DFT results

CsFe2SiAs (space group I4mm), +0.5% biaxial strain in the (001) plane by DFT (PBEsol) => computed band gap 0.00 eV
MgZrOs2C4 (space group #99) by DFT (PBE) => volume per atom 12.3 Å³/atom
PtAl2 (space group #139), (001) in-plane biaxial strain of -3% by DFT (PBE) => a 3.308 Å, lattice parameter c 8.049 Å, crystallographic density Dx 9.390 g/cm^3, avg. NN distance rNN 2.621 Å, distance from platinum to the closest atom in its first coordination shell 2.675 Å, longest Pt bond length in the first coordination shell 2.728 Å [experimental value: unstrained PtAl2 (Fm-3m): density = 7.963 g/cm³ (X-ray)]
In2GaAlSb4 (space group #115) by PET-OMat-S+D3(BJ) (machine-learned potential) => G_VRH 21.25 GPa, VRH-averaged elastic modulus E 55.09 GPa, C11 78.42 GPa, C12 20.93 GPa, C13 36.10 GPa, C33 62.08 GPa
B2 LuHg by WC+SOC => N(E) within ~0.2 eV of EF 0.738 states/eV per atom, average Fermi velocity 4.669 10⁵ m/s
CaAl2HfO6 (space group #155) by DFT (PBEsol) => computed smallest direct gap 3.871 eV
Sb8Se3Te (space group P3m1), -1.2% biaxial strain in the (0001) plane by PET-OMat-S (machine-learned potential) => ΔE vs. the undeformed cell 1.928 meV/atom, average of the two in-plane principal stresses (tension taken as positive) -0.857 GPa
δ-AuSn by DFT (PBEsol) => heat of formation -0.22 eV per atom [experimental value: formation enthalpy = -30.45 kJ/mol, or -0.1578 eV/atom (Δ, 273 K)]
Zr2TiGeO8 (space group #8), at 15 gigapascals by r2SCAN meta-GGA => a 12.35 Å, cell length b 3.739 Å, lattice parameter c 6.616 Å, crystallographic density Dx 4.912 g/cm^3, avg. NN distance rNN 1.858 Å, distance from oxygen to the closest atom in its first coordination shell 1.751 Å
MgS (space group #186) by r2SCAN meta-GGA => lowest optical-branch frequency at the BZ center (negative for an imaginary mode) 66.12 1/cm
YSc2In2N5 (space group #38) by DFT (PBEsol) => electron effective mass 0.28 m_0
Si7C3 (space group #44), at 4 gigapascals by GFN1-xTB (tight binding) => N(E) within ~0.2 eV of EF 0.254 states/eV per atom
Co4GePb (space group P-6m2) by DFT (PBE) => heat of formation 0.37 eV per atom
w-BN (space group P63mc), +0.75% biaxial strain in the (0001) plane by PET-OMAD-S (machine-learned potential) (remark: without LO-TO splitting) => highest-frequency Γ mode without LO–TO splitting 1116 1/cm [experimental value: unstrained BN (hexagonal, AA' stacking, P63/mmc): highest zone-centre phonon = 1366 cm⁻¹ (Raman spectroscopy)]
KMgNiO6I (space group P312), +3.6% biaxial strain in the (0001) plane, other dimensions held by r2SCAN meta-GGA (remark: doubtful) => hole effective mass (harmonic mean over directions) 4.097 m_0
IrPt3Ge2Si2 (space group Pm), +3% biaxial strain in the (001) plane by r2SCAN meta-GGA => N(E) within ~0.2 eV of EF 0.263 states/eV per atom